Formula  Space group  Case  Method  Remark  Result  lab value
RbLiCdS₂  #119  -  DFT-PBEsol  -  calculated width of the largest electronic gap close to EF 1.957 eV; calculated HOMO-LUMO gap 1.957 eV  -
Ni₅O₈  #12  -  DFT (r2SCAN)  not the ground state  atomic volume 9.3 Å³/atom  -
CaSnO₃  #148  -  rev-vdW-DF2  -  calculated width of the largest electronic gap close to EF 3.106 eV; calculated HOMO-LUMO gap 3.106 eV  band gap 4.4 eV (powder, optical absorption)
W₂Mo₈Cr  #12  (001) surface, 13.4 Å film  DFT (r2SCAN)  -  D(E) averaged from about 0.2 eV below to about 0.2 eV above EF 0.745 states/eV per atom  -
BaVSn2F8  P-1  (010) surface, 5.5 Å film  HISS  -  E_vac − E_VBM 4.99 eV  -
betaII-Li₂FeSiO₄  -  Cu_Fe, 1 in 4  hybrid DFT (HSE06)  -  calculated HOMO-LUMO gap 0.588 eV; total magnetic moment per cell 13 Bohr magnetons; maximum local spin moment 4.040 Bohr magnetons  -
HfTiN  #12  (001) surface, 4.8 Å film  PBEsol+DMFT  -  largest screened d-shell local moment in the paramagnetic phase 0.145 Bohr magnetons; instantaneous d-shell moment (maximum over sites) 1.479 Bohr magnetons; m*/m_band 1.109  -
L12 Ni₃Ge  -  Ru_Ge, 1 in 8  r2SCAN+rVV10  -  D(E) averaged from about 0.4 eV below to about 0.4 eV above EF 0.695 states/eV per atom; degree of spin polarisation around EF -21.08 %; total magnetic moment per cell 6.158 Bohr magnetons; maximum local spin moment 1.616 Bohr magnetons  -
Al6PAs5  P-4m2  neutral As vacancy (site 1 of 3), 48-atom cell  TASK  -  maximum local spin moment 0.075 Bohr magnetons  -
antiperovskite InCo₃N  -  -  DFT-PBEsol  -  atomic volume 10.9 Å³/atom  -
SnGe5  P1  neutral Ge vacancy (site 9 of 10), 36-atom cell  DFT (r2SCAN)  -  mean outward relaxation of the nearest neighbours around the defect -0.408 Å; displacement d_max of the most displaced host atom 0.475 Å  -
Cu₇Sn  #225  neutral Cu_Sn, 32-atom cell  BLYP  -  D(E) averaged from about 0.4 eV below to about 0.4 eV above EF 0.286 states/eV per atom  -
Zr3Ti3Ge2P  P-62m  -  optB86b-vdW  -  calculated energy gap 0.00 eV  -
Ba₂FeTaO₆  #225  -  hybrid DFT (HSE06)  not the ground state  calculated width of the largest electronic gap close to EF 2.883 eV; calculated HOMO-LUMO gap 2.883 eV; maximum local spin moment 4.221 Bohr magnetons  -
NaRuBi2O6  P21/c  (001) surface, 12.0 Å film  HISS  not the ground state  magnetic moment per atom 0.30 μB per atom  -
Ca₂Sc₂Sb₂P  #139  (100) surface, 7.2 Å film  DFT-PBEsol  -  γ_surf 0.74 J/m^2  -
PdCu8  I4/mmm  (100) surface, 15.3 Å film  DFT-PBEsol  doubtful  D(E) averaged from about 0.2 eV below to about 0.2 eV above EF 0.362 states/eV per atom  -
Mo₂Mn₂VCo  #12  -  hybrid DFT (HSE06)  -  D(E) averaged from about 0.4 eV below to about 0.4 eV above EF 0.632 states/eV per atom; VRH shear modulus G 103.6 GPa; aggregate Young's modulus Y (VRH) 277.7 GPa; Poisson's ratio (Voigt–Reuss–Hill average) 0.340; aggregate compressional wave velocity VP 6.784 km/s; vt (polycrystal) 3.339 km/s  -
BaScSn  P4/nmm  -  hybrid DFT (HSE06)  -  calculated energy gap 0.00 eV  -
YZr₅Zn₆  #71  neutral Va_Zr (site 1 of 3), 24-atom cell, from the pure elements  DFT-PBEsol  -  energy of formation 1.98 eV  -
SrCuMnTe₃  #11  neutral Mn_Cu, 24-atom cell  PBEsol+DMFT  -  largest screened d-shell local moment in the paramagnetic phase 4.029 Bohr magnetons; instantaneous d-shell moment (maximum over sites) 4.117 Bohr magnetons  -
Ba₂YbReO₆  #225  neutral Va_Yb, 40-atom cell, from the pure elements  SevenNet-0 (machine-learned potential)  -  energy of formation 4.65 eV  -
CoAu₂Cu₃Sn₆  #156  Cd_Cu (next to 1 Co, 1 Cu and 6 Sn), 1 in 9  DFT (r2SCAN)  -  ΔE_sub 0.41 eV  -
Ca₂Cu₃ZnGe₄  #115  neutral Va_Ge (site 3 of 3), 30-atom cell, from the pure elements  r2SCAN+D3(BJ)  -  energy of formation 2.24 eV  -
Zn₂SnGeN₄  #7  -  DFT (r2SCAN)  -  average distance d_avg from Ge to the 4 nearest atoms 1.869 Å; average distance d_avg from Sn to the 4 nearest atoms 2.063 Å  -
Ta₂Al  #140  (101) surface, 13.9 Å film  r2SCAN+SOC  -  vacuum work function 4.16 eV  -
ZrSe₂  #166  two-dimensional (2D) nanosheet, 3 layers  N12-SX  -  calculated minimum direct energy gap 1.965 eV  bulk ZrSe2 (P-3m1): smallest direct gap 1.61 eV
LaFBrI  R3m  Te substituting for I, 1 in 7  r2SCAN+D4  -  total magnetic moment per cell 1 Bohr magnetons; maximum local spin moment 0.632 Bohr magnetons  -
BePbZn₆S₈  #8  -  EV93  -  calculated width of the largest electronic gap close to EF 1.387 eV; calculated HOMO-LUMO gap 1.387 eV  -
D022 NbAl₃  -  Cd_Al (site 2 of 2), 1 in 27  AM05  doubtful: it includes the strain energy of another functional's geometry  ΔE_sub 1.09 eV  -
Y₈BTe₄S₃  #166  neutral Va_Y (6-fold site), 32-atom cell  hybrid DFT (HSE06)  -  D(E) averaged from about 0.4 eV below to about 0.4 eV above EF 0.266 states/eV per atom  -
BaMg₆Ag₂Au₂  #38  -  DFT (r2SCAN)  -  D(E) averaged from about 0.4 eV below to about 0.4 eV above EF 0.486 states/eV per atom; BaMg₆Ag₄–BaMg₆Au₄ mixing energy (P6̄m2 endmembers as reference) -11.99 meV atom⁻¹  -